Formula & Symmetry & System & Theory & V/N [Å³ per atom] & measured \\
\hline
ZrHfN$_2$F$_2$ & P$\bar{4}$m2 & [110] axis strained uniaxially by +1% & PET-MAD-S 1.6 (machine-learned potential) & 11.5 & - \\
Nb$_3$Ta$_3$AsP$_5$ & Cm & [001] axis strained uniaxially by -3.6% & PET-MAD-S 1.6 (machine-learned potential) & 15.9 & - \\
rhombohedral indium oxide & - & +0.5% (10$\bar{1}$0) biaxial strain & SevenNet-0 (machine-learned potential) & 13.4 & unstrained In2O3 (R-3c): volume 12.61 Å³/atom (diffraction) \\
Mo2TaN3 & P-3m1 & at 1.5 GPa & DFT (PBEsol) & 10.1 & - \\
LaRbAsCl & R3m & - & DFT (PBEsol) & 32.8 & - \\
Co$_2$Rh$_3$Ru & C2/m & -1.2% (001) biaxial strain & SevenNet-l3i5 (machine-learned potential) & 13.0 & - \\
Sn$_4$Pd & Ccce & [001] axis strained uniaxially by -1.5% & SevenNet-l3i5 (machine-learned potential) & 24.7 & unstrained Sn4Pd (Ccce): volume 23.55 Å³/atom (diffraction) \\
CaMgAsBr & Pmm2 & at 3 GPa & PET-OMAD-S (machine-learned potential) & 22.9 & - \\
indium & Pm$\bar{3}$m & - & PET-MAD-S 1.6 (machine-learned potential) & 27.7 & In (I4/mmm): volume 26.14 Å³/atom (diffraction) \\
InAuMn$_2$ & P4/mmm & +2% (110) biaxial strain & MACE-MPA-0 (machine-learned potential) & 17.6 & - \\
magnesium metagermanate & I4/mcm & at 2.5 gigapascals & SevenNet-l3i5 (machine-learned potential) & 9.8 & MgGeO3 (C2/c) at ambient pressure: volume 10.88 Å³/atom (293 K, diffraction) \\
Sn$_2$CuAu & P$\bar{3}$m1 & - & DFT (PBE) & 21.7 & - \\
argutite (germanium dioxide) & - & - & DFT (PBE) & 9.8 & volume 9.22 Å³/atom (diffraction) \\
CaTi4P6O24 & R-3 & - & DFT (PBEsol) & 13.0 & - \\
ZnMgGeSe$_4$ & C2/m & - & SevenNet-0 (machine-learned potential) & 24.9 & - \\
SnZnSi$_2$O$_7$ & C2 & - & DFT (r2SCAN) & 11.3 & - \\